1. cubic perovskite cesium magnesium fluoride: WC ν (Hill average) 0.256, vL (polycrystal) 5.046 km/s, speed of sound (shear waves, polycrystal) 2.889 km/s, Debye temperature ΘD from the average sound velocity 390.1 K
2. cubic scandium mononitride: DFT-LDA ν (Hill average) 0.192, vL (polycrystal) 10.16 km/s, speed of sound (shear waves, polycrystal) 6.268 km/s, Debye temperature ΘD from the average sound velocity 931.1 K [observed: Debye temperature 721 K]
3. rock-salt sodium fluoride in Fm-3m, cubic: DFT-LDA ν (Hill average) 0.249, vL (polycrystal) 6.067 km/s, speed of sound (shear waves, polycrystal) 3.507 km/s, Debye temperature ΘD from the average sound velocity 512.6 K [observed: Poisson's ratio 0.234 (298.15 K), longitudinal speed of sound 5.67 km/s (298 K), transverse speed of sound 3.33 km/s (cubic, single crystal, 298 K), Debye temperature 474.5 K (NaCl structure, from elastic constants, zero pressure)]
4. B1 barium sulphide: DFT-LDA ν (Hill average) 0.270, vL (polycrystal) 4.440 km/s, speed of sound (shear waves, polycrystal) 2.492 km/s, Debye temperature ΘD from the average sound velocity 262.4 K
5. SnSiO4 in F-43m, cubic: DFT (PBEsol) ν (Hill average) 0.406, vL (polycrystal) 7.311 km/s, speed of sound (shear waves, polycrystal) 2.907 km/s, Debye temperature ΘD from the average sound velocity 347.9 K
6. potassium fluoride in Fm-3m, cubic: DFT-LDA ν (Hill average) 0.297, vL (polycrystal) 5.118 km/s, speed of sound (shear waves, polycrystal) 2.749 km/s, Debye temperature ΘD from the average sound velocity 354.8 K [observed: Poisson's ratio 0.28, longitudinal speed of sound 4.618 km/s (rock salt, 295 K, Hill average of single-crystal constants, ultrasonic pulse), transverse speed of sound 2.587 km/s (298 K), Debye temperature 336 K (from elastic constants at 4.2 K)]
7. rock-salt InSb in Fm-3m: DFT (PBE) ν (Hill average) 0.368 [observed: InSb (sphalerite, F-43m): Poisson's ratio 0.27]
8. YZr3 in Pm-3m: DFT (PBE) ν (Hill average) 0.332, vL (polycrystal) 4.261 km/s, speed of sound (shear waves, polycrystal) 2.138 km/s, Debye temperature ΘD from the average sound velocity 244.5 K